With r2SCAN, we obtain for CaGe2S3 in P-3m1 a harmonic average of the effective mass of holes over crystal directions of 0.207 m_0, a G_Hill of 45.49 GPa, a polycrystalline Young's modulus (Hill) of 111.0 GPa, an elastic stiffness coefficient c11 of 121.0 GPa and an elastic stiffness coefficient c12 of 30.16 GPa. With BEEF-vdW, we obtain for C10H22 in P-1 (at 0.5 GPa) (remark: doubtful) a harmonic average of the effective mass of holes over crystal directions of 1.664 m_0. Calculations on C7H7NO3S in P-1 with N12 (remark: doubtful) yield a harmonic average of the effective mass of holes over crystal directions of 4.681 m_0. Calculations on Cd2SSe in P3m1 with PBEsol yield a harmonic average of the effective mass of holes over crystal directions of 0.221 m_0, a G_Hill of 15.91 GPa, a polycrystalline Young's modulus (Hill) of 43.63 GPa, an elastic stiffness coefficient c11 of 78.97 GPa and an elastic stiffness coefficient c12 of 48.14 GPa. With TM, we obtain for Cs4Au2BiP in Amm2 a harmonic average of the effective mass of holes over crystal directions of 1.013 m_0. With r2SCAN, we obtain for K2AgBr7 in I4/mmm (remark: doubtful) a harmonic average of the effective mass of holes over crystal directions of 0.356 m_0. With GFN1-xTB (tight binding), we obtain for zirconium trisulphide (ZrS3) in Cmcm (uniaxially strained by +0.5% along [001]) (remark: doubtful: it relaxed to a cell whose proportions differ from the given one's by over 8%) a harmonic average of the effective mass of holes over crystal directions of 2.168 m_0, a total energy per atom referenced to zero strain of 0.138 meV/atom and a uniaxial normal stress (compression negative) of 0.451 GPa. In the lab, unstrained ZrS3 (P21/m) shows a hole mass of 0.49 m_e (along a, nano-ARPES). Calculations on 15R-zinc(II) sulfide in R3m with PBEsol yield a harmonic average of the effective mass of holes over crystal directions of 0.434 m_0. Experiment gives ZnS (phase not stated) a hole mass of 0.57 m_e (average weighted mass). Calculations on K3Tl2AuO2Te in P-4m2 with HISS (remark: doubtful) yield a harmonic average of the effective mass of holes over crystal directions of 0.787 m_0. Calculations on Li3YAs2 in P-3m1 (lattice parameters set to Li3AcAs2 values) with r2SCAN yield a harmonic average of the effective mass of holes over crystal directions of 0.321 m_0. With PBEsol, we obtain for ordered IrSbSe0.25S0.75 in R3 a harmonic average of the effective mass of holes over crystal directions of 0.446 m_0. With rVV10, we obtain for C4H10N4O2 in P-1 (under an applied pressure of 1 GPa) (remark: doubtful: the cells may differ in a second way, such as a distortion that only some of them made, so their differences needn't come from the stated change) a harmonic average of the effective mass of holes over crystal directions of 4.870 m_0. With r²SCAN+D3(BJ), we obtain for CH3N3O2S in P-1 (remark: doubtful) a harmonic average of the effective mass of holes over crystal directions of 4.455 m_0. Calculations on Na6AsPS8 in Pm (uniaxially strained by -2% along [001]) with SG4 (remark: doubtful) yield a harmonic average of the effective mass of holes over crystal directions of 2.771 m_0. With PBEsol, we obtain for AlSiTaO6 in P42nm a harmonic average of the effective mass of holes over crystal directions of 1.683 m_0. Calculations on ZrTeSe4 in C2/m ((100)-plane biaxial strain: -1.5%) with v2-sregTM yield a harmonic average of the effective mass of holes over crystal directions of 0.222 m_0. With vdW-DF-cx, we obtain for disodium disulfide (NaS) in Cmce ([100]–[010] shear strain: +2.25%) a harmonic average of the effective mass of holes over crystal directions of 1.538 m_0. With r²SCAN+rVV10+SOC, we obtain for C18H14O2Se2 in P-1 ((010)-plane biaxial strain: +1.5%) (remark: doubtful) a harmonic average of the effective mass of holes over crystal directions of 1.682 m_0. Calculations on AlH3 in R-3c (at 5 GPa) with r2SCAN yield a harmonic average of the effective mass of holes over crystal directions of 1.101 m_0. With TM, we obtain for ScIn3S6 in R-3 a harmonic average of the effective mass of holes over crystal directions of 0.940 m_0. With rVV10, we obtain for C2H7N3O2 in P-1 (+2.4% biaxial (010) strain at constant perpendicular cell length) (remark: doubtful) a harmonic average of the effective mass of holes over crystal directions of 4.506 m_0. Calculations on Sr3V2O8 in C2 with SOGGA11 (remark: doubtful) yield a harmonic average of the effective mass of holes over crystal directions of 2.971 m_0. With PBEsol, we obtain for beryllia (BeO) in Fm-3m a harmonic average of the effective mass of holes over crystal directions of 0.960 m_0, a G_Hill of 165.4 GPa, a polycrystalline Young's modulus (Hill) of 407.7 GPa, an elastic stiffness coefficient c11 of 338.4 GPa and an elastic stiffness coefficient c12 of 211.3 GPa. In the lab, BeO (P63mc) shows a Young's modulus of 300 GPa (ceramic). In the lab, BeO (bromellite, P63mc) shows a shear modulus of 161.8 GPa (ultrasonic). With LDA, we obtain for K3AsP2 in C2/c (uniaxially strained by -0.8% along [100]) (remark: doubtful) a harmonic average of the effective mass of holes over crystal directions of 2.248 m_0. Calculations on ordered Cd0.5Mg0.375Zn0.125S0.25Te0.75 in Cm with vdW-DF-C09 yield a harmonic average of the effective mass of holes over crystal directions of 0.292 m_0. With PBEsol, we obtain for CaZnSe2 in I-42d a harmonic average of the effective mass of holes over crystal directions of 0.454 m_0. With r2SCAN, we obtain for AgRbSn2O3 in R-3m a harmonic average of the effective mass of holes over crystal directions of 0.249 m_0 and a median of the optical transition energies of 4.085 eV. Calculations on B2PAs in R3m ((10-10)-plane biaxial strain: +2.4%) with GFN1-xTB (tight binding) yield a harmonic average of the effective mass of holes over crystal directions of 0.223 m_0, a total energy per atom referenced to zero strain of 16.48 meV/atom and an avg. in-plane stress (+ = tension) of 8.419 GPa. With r²SCAN+rVV10, we obtain for MgSc2S4 in R-3m (on the lattice of MgAl2S4) a harmonic average of the effective mass of holes over crystal directions of 1.012 m_0. With PBEsol, we obtain for SrCaF4 in P4/mmm (-3% biaxial strain in the (001) plane, other dimensions held) a harmonic average of the effective mass of holes over crystal directions of 2.171 m_0, a total energy per atom referenced to zero strain of 16.42 meV/atom and an avg. in-plane stress (+ = tension) of -6.445 GPa. Calculations on silver tetrathiophosphate (Ag3PS4) in Pmn21 (uniaxially strained by -3.6% along [010]) with r2SCAN (remark: doubtful) yield a harmonic average of the effective mass of holes over crystal directions of 0.828 m_0. Calculations on ordered K0.5Rb2.5AgBr2 in C2/m with r2SCAN (remark: doubtful) yield a harmonic average of the effective mass of holes over crystal directions of 1.596 m_0.